First-principles data

compound  space group  system  functional  result  measured
ZnSnSSe  P3m1  -  TASK  calculated lowest direct band-gap energy E<sub>dir</sub> 2.147 eV  -
AlIn<sub>3</sub>Sc<sub>2</sub>N<sub>6</sub>  P3m1  +2.4% (0001) biaxial strain  HSE06 hybrid DFT  calculated lowest direct band-gap energy E<sub>dir</sub> 2.454 eV; strain-induced change in total energy 18.49 meV per atom; average in-plane normal stress (+ tensile, − compressive) 10.70 GPa  -
cubic double perovskite NbAlSr<sub>2</sub>O<sub>6</sub>  -  +2.4% [111] uniaxial strain  DD-RSH-CAM  calculated lowest direct band-gap energy E<sub>dir</sub> 5.827 eV  -
PtSn<sub>2</sub>S<sub>4</sub>Se<sub>2</sub>  C2/m  -  r²SCANh  calculated lowest direct band-gap energy E<sub>dir</sub> 1.869 eV  -
C<sub>12</sub>H<sub>4</sub>Cl<sub>4</sub>S<sub>4</sub>  P2<sub>1</sub>/c  1 GPa  DD-RSH-CAM  calculated lowest direct band-gap energy E<sub>dir</sub> 4.329 eV  -
N  Immm  3 GPa  TASK  calculated lowest direct band-gap energy E<sub>dir</sub> 8.331 eV  N2 (Pa-3): optical gap 8.5 eV (film, 6 K, VUV absorption)
Bi<sub>4</sub>CsTe<sub>6</sub>  C2/m  under biaxial strain of +2% in the (100) plane, other dimensions fixed  DFT (PBEsol)  calculated lowest direct band-gap energy E<sub>dir</sub> 0.403 eV  unstrained Bi4CsTe6 (C2/m): band gap 0.1 eV (powder, 295 K, infrared diffuse reflectance)
Al8PAs5Sb2  R3m  -1% biaxial strain in the (11-20) plane  HSE06 hybrid DFT  calculated lowest direct band-gap energy E<sub>dir</sub> 1.434 eV; strain-induced change in total energy 2.247 meV per atom; average in-plane normal stress (+ tensile, − compressive) -1.551 GPa  -